Simulation summary

| crystal | symmetry | case | expt. | functional | remark | result |
|---|---|---|---|---|---|---|
| Y2As | P4/nmm | - | - | PBEsol | - | bulk modulus B0 74 GPa |
| Mg2LiAlSe4 | I-42m | - | - | EV93 | - | mh* (harmonic average over directions) 0.767 m₀ |
| trigonal Hf2W7 | #164 | ε_biax = -3% in the (0001) plane | - | r2SCAN | - | calculated energy gap 0.00 eV |
| hexagonal Y3O | #182 | - | - | PBEsol | - | bulk modulus B0 70 GPa |
| monoclinic SrPt2Zn3 | #12 | - | - | r2SCAN | - | shortest Pt–X distance (X any atom) 2.492 Å |
| tetragonal CoRh4 | #87 | at the lattice parameters of IrRh4 | - | HSE06 | - | net magnetic moment μ 0.84 μ_B/atom |
| orthorhombic Ru6In5Sn | #65 | - | - | r2SCAN | - | first-shell Sn bond distance (max.) 2.749 Å |
| monoclinic Ta2W5 | #12 | - | - | SevenNet-0 (machine-learned potential) | - | GH 51.78 GPa; Hill Young's modulus EH 146.7 GPa; Poisson's ratio (Hill) 0.417; longitudinal acoustic velocity (polycrystalline average) 4.468 km s⁻¹; transverse elastic wave velocity in the polycrystal 1.687 km s⁻¹; Debye temperature ΘD from the average sound velocity 222.9 K |
| monoclinic Gd2Ti2O7 | #12 | - | Gd2Ti2O7 (Fd-3m): refractive index 2.34 (film, approximate) | HSE06+BSE | doubtful | binding energy of the lowest Q = 0 exciton 1.208 eV; EX (lowest bright state) 4.497 eV; n_BSE(589 nm) 2.029 |
| cubic Ti4Rh4AsP3 | #215 | - | - | revTPSS | - | median photon energy of the optical transitions 3.387 eV |
| tetragonal WPd6Ga | #123 | ε_biax = +2% in the (100) plane | - | HSE06 | - | average DOS within approximately ±0.2 eV of the Fermi level 0.372 states/eV per atom |
| rhombohedral ZrTiSe2H2Br2 | #160 | ε_biax = -2.25% in the (0001) plane | - | HSE06+D3 | - | calculated energy gap 2.02 eV |
| vacancy-ordered double perovskite Rb2TeBr6 | - | - | optical gap 2.0 eV (300 K, diffuse reflectance) | r²SCAN0 | - | calculated energy gap 3.45 eV |
| monoclinic C2H3AuClN | #11 | P = 0.5 GPa | - | rev-vdW-DF2 | - | calculated lowest direct bandgap 3.432 eV |
| RbZn2Cl5 | C2 | - | - | PET-MAD-S 1.6 (machine-learned potential) | - | bulk modulus B0 9 GPa |
| rhombohedral Sc4InY2Sb7 | #166 | P = 4.5 GPa | - | HSE06 | - | calculated energy gap 0.00 eV |
| monoclinic CdZn2HgSe3Te | #8 | Cm-type order, 50% pairs of dissimilar atoms | - | vdW-DF-C09 | doubtful: it includes the strain energy of another functional's geometry | E_rel (reference: Cm ordering, 67% unlike pairs) 6.325 meV atom⁻¹ |
| CaV2O4 | Fd-3m | - | CaV2O4 (calcium ferrite type, Pnma): optical gap 0.07 eV (polycrystal, onset of interband conductivity, optical conductivity) | MS1 | - | calculated energy gap 0.00 eV |
| monoclinic Cs2InSb | #11 | - | - | AM05 | - | V/N 48.2 Å³ per atom |
| orthorhombic Zr3Ga4 | #71 | ε_biax = -0.5% in the (001) plane | - | r2SCAN | - | first-shell Zr bond distance (max.) 3.238 Å; (001) out-of-plane strain 0.234 % |
| Ta2Ni3PdAu2 | Ibam | Ibam order with 50% unlike pairs | - | PBEsol | - | bulk modulus B0 231 GPa |
| hexagonal Re2GaC | #187 | - | - | r2SCAN | - | ΔHf 0.17 eV per atom |
| triclinic In2AlGaSe6 | #1 | uniaxially strained by +0.75% along [001] | - | PBEsol0 | - | calculated energy gap 2.55 eV |
| monoclinic Y3Lu3Ta2O14 | #5 | sheared by +1.2% between the [010] and [001] axes | - | HSE06@PBE | - | calculated lowest direct bandgap 5.716 eV |